First-principles data

MgZnSnGeO6 in R3, at 2 GPa | GGA-PBEsol | electron band mass 0.25 mₑ
Pb<sub>2</sub>HgI<sub>6</sub> in #156 | PBE+D3(BJ) | electron band mass 0.78 mₑ
2H-NbS2 in P63/mmc, at 8 GPa | PBE+D3(BJ) | lattice parameter a 3.228 Å | lattice constant c 11.19 Å | ρ<sub>calc</sub> 5.166 g/cm³ | avg. NN distance r<sub>NN</sub> 2.434 Å | distance from sulfur to the closest atom in its first coordination shell 2.434 Å | longest S bond length in the first coordination shell 2.434 Å; vs lab value: NbS2 (P63/mmc) at ambient pressure: a = 3.33, c = 11.95 Å (X-ray diffraction); NbS2 (hexagonal, P63/mmc) at ambient pressure: density = 4.41 g/cm³
Au3Bi2 in P-3m1 | PET-OMAD-S (machine-learned potential) (remark: doubtful: it relaxed to a cell whose proportions differ from the given one's by over 8%) | softest optical mode frequency at q = 0 (negative if unstable) 51.94 cm^-1
Fe<sub>2</sub>Co<sub>5</sub> in #139, -1.5% biaxial strain parallel to (001), zero out-of-plane strain | r²SCAN | net spin moment 2.0 Bohr magnetons per atom
InTe, free-standing 2D crystal, in the InSe lattice | HSE06@PBE | theoretical energy band gap 1.7 eV
Y<sub>2</sub>Al<sub>3</sub>BN<sub>6</sub> in #8 | PET-MAD-S 1.6 (machine-learned potential) | softest optical mode frequency at q = 0 (negative if unstable) -477.5 cm^-1
Zn<sub>2</sub>Cd<sub>4</sub>SeTe<sub>5</sub> in #25, +2.4% (010) biaxial strain | r²SCAN | lattice parameter a 4.579 Å | unit-cell edge length b 4.390 Å | lattice constant c 19.56 Å | ρ<sub>calc</sub> 5.479 g/cm³ | avg. NN distance r<sub>NN</sub> 2.732 Å | distance from cadmium to the closest atom in its first coordination shell 2.699 Å
HfWO<sub>5</sub> in #107, in the TiWO<sub>5</sub> lattice | GGA-PBE | avg. NN distance r<sub>NN</sub> 1.827 Å | average nearest-neighbor distance at the 5-coordinate Hf site 1.945 Å
Ga<sub>2</sub>AlAs<sub>3</sub> in #44 | GGA-PBEsol | G<sub>Hill</sub> 41.47 GPa | Young's modulus E in the Hill approximation 104.0 GPa
Cu<sub>2</sub>InGaO<sub>4</sub> in #58 | GGA-PBE (remark: doubtful) | directional harmonic mean hole mass ⟨1/m<sub>h</sub>*⟩⁻¹ 3.077 mₑ
rock-salt CaO in #225, P = 12 GPa | PET-OMAD-S (machine-learned potential) | average volume per atom 12 Å³ per atom; vs lab value: CaO (Fm-3m) at ambient pressure: volume = 13.92 Å³/atom (300 K, diffraction)
LiCo<sub>2</sub>AlO<sub>4</sub> in #12 | MACE-MPA-0 (machine-learned potential) | average volume per atom 9 Å³ per atom
InGaN<sub>2</sub> in #123, in the InScN<sub>2</sub> lattice | GGA-PBEsol | bulk elastic modulus 139 GPa
Al<sub>2</sub>NP in #156 | RPBE | softest optical mode frequency at q = 0 (negative if unstable) 149.2 cm^-1
CdMg<sub>3</sub>S<sub>3</sub>Te in #156, +1% (0001) biaxial strain | GGA-PBEsol | average volume per atom 26 Å³ per atom